First-principles data

DFT-LDA predicts that Zr3Sc3Ru2Au4 (I4/mmm, no. 139) has a ΔH_f of -0.70 eV/atom.

mBEEF predicts that HfNiBi (F-43m, no. 216) (+3% biaxial strain in the (110) plane) has an electronic density of states near the Fermi level (within about 0.2 eV) of 0.581 states/eV per atom, a mean carrier speed at the Fermi energy of 4.743 10⁵ m/s, a ΔE vs. the undeformed cell of 16.92 meV per atom and an average of the two in-plane principal stresses (tension taken as positive) of 4.529 GPa.

r²SCAN gives Au2SnSb (R-3m) a bulk modulus of 86 GPa.

r²SCAN gives TaNb2HfN4 (Pmm2, no. 25) an electron-phonon resistivity at 300 K of 32.7 uOhm cm.

GGA-PBEsol gives ordered PbHgSe1.5Te0.5 (R3m, no. 160) a ΔH_f of -0.18 eV/atom.

GGA-PBEsol predicts that Nb2Fe (P-3m1, no. 164) has a lowest zone-center optical phonon frequency (negative if imaginary) of 171.5 1/cm.

optB88-vdW predicts that La2Ni3PdAs4 (C222, no. 21) has a calculated bandgap energy of 0.00 eV.

vdW-DF2 predicts that HfTiCu (P4/nmm, no. 129) has a ΔH_f of -0.14 eV/atom.

HSE predicts that CaTiPt2Al (I-4m2, no. 119) (remark: doubtful: it includes the strain energy of another functional's geometry) has a ΔH_f of -1.00 eV/atom.

r2SCAN-L predicts that FeGaSi (F-43m) (on the lattice of FeGaGe) has a spin polarisation of the electronic states near the Fermi level of -33.54 % and a maximum atom-resolved spin moment of 1.720 μ_B.

HSE predicts that L12 HfPt3 (Pm-3m) has a lowest zone-center optical phonon frequency (negative if imaginary) of 114.3 1/cm.

GGA-PBEsol predicts that SrZrAs2O8 (C2/m, no. 12) has a ΔH_f of -2.22 eV/atom.

r²SCAN gives Pb2MnTeO6 (Fm-3m, no. 225) (remark: not the ground state) a ΔH_f of -1.39 eV/atom.

MACE-MPA-0 (machine-learned potential) predicts that SrMg5Te6 (C2/m, no. 12) has a ΔH_f of -0.96 eV/atom.

HSE gives Be2Zn3S4Se (I-4m2, no. 119) a V/N of 18.2 Å^3/atom.

SCAN+rVV10 predicts that TiTa2C2 (Immm, no. 71) (on the lattice of HfTa2C2) has an electronic density of states near the Fermi level (within about 0.2 eV) of 0.354 states/eV per atom.

r²SCAN predicts that Ca2ZnF6 (P-3m1, no. 164) has a density of 4.113 g/cm3, a nearest-neighbor distance averaged over all atoms of 2.099 angstrom, a lattice parameter along the a axis of 5.685 angstrom, a c of 3.744 angstrom and a mean distance between the calcium site and the 12 closest atoms of 2.617 angstrom.

DFT-LDA predicts that HgTeS2 (C2/m, no. 12) (remark: doubtful: it relaxed to a cell whose proportions differ from the given one's by over 8%) has a V/N of 23.3 Å^3/atom.

r²SCAN gives CaBe2P2 (P-3m1, no. 164) a density of 2.482 g/cm3, a nearest-neighbor distance averaged over all atoms of 2.360 angstrom, a lattice parameter along the a axis of 3.745 angstrom, a c of 6.612 angstrom and a mean distance between the calcium site and the 6 closest atoms of 2.866 angstrom. Experiment gives CaBe2P2 (P-3m1) a = 3.76, c = 6.641 Å (Guinier X-ray powder diffraction).

HSE predicts that L12-ordered CrPt3 (+0.75% biaxial strain in the (110) plane) has a net magnetic moment μ of 0.88 Bohr magnetons per atom. As measured, unstrained Cr0.25Pt0.75 (Pm-3m) has a saturation moment per atom of 0.63 μB (spontaneous magnetization).

r²SCAN predicts that CaNiAg4 (P-6m2, no. 187) has a ΔH_f of -0.04 eV/atom.

SevenNet-0 (machine-learned potential) gives Nb3Al5 (Cmmm, no. 65) (remark: doubtful: it relaxed to a cell whose proportions differ from the given one's by over 8%) a bulk modulus of 145 GPa.

MS-B86bl predicts that ScCo4Zn (F-43m, no. 216) has a ΔH_f of -0.21 eV/atom.

PET-MAD-S 1.6 (machine-learned potential) gives Hg3Te2Cl2 (I213) a V/N of 30.0 Å^3/atom. In the lab, Hg3Te2Cl2 (I213) shows a volume of 29.01 Å³/atom (diffraction).